Task: estimate the DFT (r2SCAN) result for rhombohedral Bi$_{2}$Se$_{3}$ in R-3m (under uniaxial strain of -1.2% in the [11-20] direction).
Answer: calculated energy band gap 0.63 eV
In the lab, unstrained Bi2Se3 (tetradymite type, R-3m) shows a band gap of 0.28 eV.

Q: What does DFT (r2SCAN) give for fluorite CdF2 in Fm-3m?
A: The cell volume per atom is 13.0 Å3/atom.
Experimentally, CdF2 (Fm-3m) has a volume of 13.03 Å³/atom (diffraction).

Q: What does rev-vdW-DF2+SOC give for manganese cobalt germanide (MnCo$_{2}$Ge) in Fm-3m (under uniaxial strain of +1.6% in the [111] direction)?
A: The net magnetic moment μ is 1.25 μ_B/atom.
In the lab, unstrained MnCo2Ge (Fm-3m) shows a saturation moment per atom of 1.278 μB (saturation magnetisation).

Task: estimate the r2SCAN+D4 result for KNaH$_{4}$N$_{2}$ in Pm.
Answer: ΔE$_{f}$ -0.41 eV per atom

Task: estimate the DFT (PBEsol) result for indium selenide (In$_{2}$Se) in C2/m.
Answer: cell volume per atom 26.4 Å3/atom

Q: What does DFT (PBEsol) give for scandium molybdenum nitride (ScMoN$_{3}$) in Ama2?
A: The ΔE$_{f}$ is -0.89 eV per atom.

Q: What does DD-r2SCANH give for Ba$_{4}$B$_{2}$O$_{6}$BrCl in P3m1?
A: The calculated min. direct gap is 6.447 eV.

Q: What does r2SCAN+rVV10 give for the Cu-Au-Ag-In compound CuAu$_{2}$AgIn in P3m1?
A: The calculated energy band gap is 0.00 eV.

Task: estimate the DFT-LDA result for Pb$_{4}$SSe$_{2}$Te in R3m.
Answer: cell volume per atom 27.6 Å3/atom

Task: estimate the r2SCAN+rVV10 result for RuIr in Pmma.
Answer: cell volume per atom 13.8 Å3/atom

Q: What does PBEsol+DMFT give for the V-Ru-Zn compound V$_{2}$Ru$_{3}$Zn in P4/mmm?
A: The largest screened d-shell local moment in the paramagnetic phase is 0.159 μB, the highest instantaneous on-site magnetic moment of the d electrons is 1.784 μB and the mass enhancement factor is 1.230.

Q: What does hybrid DFT (HSE06) give for strontium lanthanum silver arsenide (SrLaAg$_{2}$As$_{2}$) in P-3m1 (at the lattice parameters of SrLaAg$_{2}$Sb$_{2}$)?
A: The frequency of the lowest Γ-point optical mode (negative values denote imaginary frequencies) is 58.66 cm^-1.

Task: estimate the vdW-DF2 result for Ta$_{3}$CN$_{2}$ in Amm2.
Answer: DOS within ~0.2 eV of E$_{F}$ 0.236 states/eV per atom

Q: What does r2SCAN+D3(BJ)-ATM give for potassium scandium sulfide (KScS$_{2}$) in R-3m?
A: The static dielectric constant κ is 12.6.

Q: What does HSEsol give for the La-Pt-Cu compound LaPtCu$_{2}$ in R3m?
A: The cell volume per atom is 19.1 Å3/atom.

Task: estimate the PET-OMAD-S+D3(BJ) (machine-learned potential) result for beta-Al$_{2}$TiO$_{5}$ in Cmcm (under uniaxial strain of -1% in the [001] direction).
Answer: E$_{strained}$ − E$_{unstrained}$ 0.806 meV atom⁻¹ and applied uniaxial stress (σ > 0 for tension) -2.638 GPa

Q: What does hybrid DFT (HSE06) give for half-Heusler ZrRuTe (under uniaxial strain of +0.8% in the [111] direction)?
A: The calculated min. direct gap is 1.860 eV, the E$_{strained}$ − E$_{unstrained}$ is 0.696 meV atom⁻¹ and the applied uniaxial stress (σ > 0 for tension) is 1.430 GPa.

Q: What does SevenNet-0 (machine-learned potential) give for the Mg-Y-Sc-Al compound MgYScAl in F-43m (remark: without LO-TO splitting)?
A: The highest phonon wavenumber at q = 0 (without LO–TO splitting) is 197 cm^-1.

Task: estimate the DFT (PBEsol) result for Ca$_{4}$P$_{2}$ClBr in P2/m (at the lattice parameters of Sr$_{4}$P$_{2}$ClBr).
Answer: frequency of the lowest Γ-point optical mode (negative values denote imaginary frequencies) -44.73 cm^-1, mean clamped-ion dielectric constant 5.245 and directionally averaged long-wavelength refractive index 2.290

Task: estimate the vdW-DF3-opt1 result for potassium sodium zinc telluride (KNaZnTe$_{2}$) in I-4m2 (remark: without LO-TO splitting).
Answer: highest phonon wavenumber at q = 0 (without LO–TO splitting) 240 cm^-1

Task: estimate the hybrid DFT (HSE06) result for the Ti-Cu-Al compound TiCu$_{4}$Al in Cmmm.
Answer: frequency of the lowest Γ-point optical mode (negative values denote imaginary frequencies) 44.75 cm^-1

Task: estimate the DFT (PBEsol) result for Hf2Zr2CN3 in P4/mmm.
Answer: elastic modulus C$_{33}$ 595.9 GPa, elastic modulus C$_{44}$ 141.7 GPa, Poisson's ratio (Voigt–Reuss–Hill average) 0.233, longitudinal wave velocity of the polycrystalline aggregate 6.949 km s⁻¹, shear sound speed (polycrystalline) 4.100 km s⁻¹ and Debye temperature from elastic constants 593.8 K

Q: What does DFT (PBEsol) give for B$_{2}$NP in P3m1 (biaxially strained by +1.5% in the (11-20) plane)?
A: The cell volume per atom is 8.9 Å3/atom.

Q: What does hybrid DFT (HSE06) give for In$_{4}$NSbPAs in Cm (under uniaxial strain of +0.75% in the [010] direction)?
A: The cell volume per atom is 25.3 Å3/atom.